Calculated properties

compound	symmetry	system	functional	result	lab value
BrI2Na3	P-3m1	-	PBE+D3(BJ)	calculated E_g 3.35 eV	-
β-N4Si3	-	(0001)-plane biaxial strain: -2.4%	GFN1-xTB (tight binding)	volume per atom 11.0 Å³ per atom	unstrained N4Si3 (P63/m): volume 10.39 Å³/atom (200 K, diffraction)